triclinic ordered Sn0.5Si0.25Ge0.25O2 (P1) by PBE0 => calculated VBM–CBM gap 5.04 eV
Al2PAs (P3m1) by r²SCANh => calculated VBM–CBM gap 2.56 eV
CdSnSSe (P4/mmm) by LDA => calculated VBM–CBM gap 0.00 eV
MgZnO2 (Pmmn) by PBE+D3(BJ) => calculated VBM–CBM gap 2.45 eV; vs expt.: Mg0.5Zn0.5O (alloy): band gap = 4.5 eV (film)
zinc-blende InSb by TASK => calculated VBM–CBM gap 0.47 eV; vs expt.: band gap = 0.17 eV (sphalerite, 300 K, direct)
CuGaTi2Se6 (P4/mmm) by HSE03 => calculated VBM–CBM gap 0.00 eV
B1 N1, 2D form by HSE06@PBE => calculated VBM–CBM gap 5.65 eV
KNa2AgO2 (I4mm) by HSE06 => calculated VBM–CBM gap 3.18 eV
orthorhombic C1 N1 Ti2 (Pmm2), uniaxial [010] strain of +1.6% by r2SCAN => calculated VBM–CBM gap 0.00 eV
Sc2AlN3 (C2/c) by PBE => calculated VBM–CBM gap 0.52 eV
tetragonal ordered TiGeSe0.5S0.5 (P4mm) by PBEsol => calculated VBM–CBM gap 0.00 eV
orthorhombic ordered Cd0.5Zn0.5Se0.5S0.5 (Pmm2), -2% (001) biaxial strain by LDA (VWN) => calculated VBM–CBM gap 0.60 eV; vs expt.: Cd0.5Zn0.5Se0.5S0.5 (wurtzite, P63mc): band gap = 2.45 eV (film, 300 K, optical transmission)
trigonal ordered In0.5Al0.25Ga0.25S0.25Se0.75 (P3m1), uniaxial [1-100] strain of +1.6% by HSE06@PBE => calculated VBM–CBM gap 1.19 eV
orthorhombic Mg1 O3 Zn2 (Cmc21) by HSE06@PBE => calculated VBM–CBM gap 3.23 eV; vs expt.: Mg1 O3 Zn2 (alloy, P63mc): band gap = 3.99 eV (film, optical transmission)
cubic ordered AlP0.25As0.75 (P-43m) by PBEsol => calculated VBM–CBM gap 1.22 eV
trigonal Al1 Ga2 Sb3 (P3m1) by GW (G0W0@LDA) => calculated VBM–CBM gap 0.86 eV
orthorhombic TiNiSi (Pnma) by PBE => calculated VBM–CBM gap 0.00 eV
hexagonal Ga1 Lu1 O3 (P63/mmc), +0.5% (0001) biaxial strain by HSE06@PBE => calculated VBM–CBM gap 4.40 eV
trigonal Al2 As1 Ga1 P2 (P3m1) by HSE03 => calculated VBM–CBM gap 1.99 eV
CuAu-ordered Ga2PAs (P-4m2), -2% biaxial strain in the (001) plane by HSE06@PBE => calculated VBM–CBM gap 1.64 eV; vs expt.: unstrained Ga2PAs (alloy, F-43m): band gap = 2.0 eV (300 K)
monoclinic ordered W0.5Mo0.5O3 (P21/m), uniaxial [010] strain of -2.4% by rev-vdW-DF2 => calculated VBM–CBM gap 1.42 eV
InGaAl4N6 (Cm), -0.8% biaxial strain in the (100) plane by PBEsol => calculated VBM–CBM gap 2.42 eV
ScTe (P63/mmc), +3% uniaxial strain along [11-20] by PBEsol => calculated VBM–CBM gap 0.00 eV
LaSc2S4I (P4/mmm), -3% uniaxial strain along [100] by PBE => calculated VBM–CBM gap 0.76 eV
orthorhombic Bi1 Ca2 Nb1 O6 (Pmm2) by HSE06@PBE => calculated VBM–CBM gap 2.59 eV
monoclinic ordered PtGe0.125Si0.875 (Cm) by r2SCAN => calculated VBM–CBM gap 0.00 eV
orthorhombic Cs2 S3 (Cmc21), -2% (010) biaxial strain by HSE06 => calculated VBM–CBM gap 2.43 eV
CdHgSTe (P3m1), -1.5% biaxial strain in the (0001) plane, other dimensions held by WC => calculated VBM–CBM gap 0.00 eV
tr3-CaSi2, relaxed from R-3m polymorph 1 by r2SCAN => calculated VBM–CBM gap 0.00 eV; vs expt.: band gap = 0 eV (3-layer polytype, metallic, no gap)
ScGaN2 (P4/mmm), -1.6% uniaxial strain along [100] by HSE06 => calculated VBM–CBM gap 0.52 eV
double perovskite Cs2NaLaCl6 by PBE0@PBE (remark: doubtful: the result may have an error that comes from the set-up or the analysis) => calculated VBM–CBM gap 9.14 eV
orthorhombic Nb2 O5 (Pbam) by HSE06@PBE => calculated VBM–CBM gap 4.48 eV; vs expt.: Nb2 O5 (phase not stated): band gap = 3.4 eV (approximate)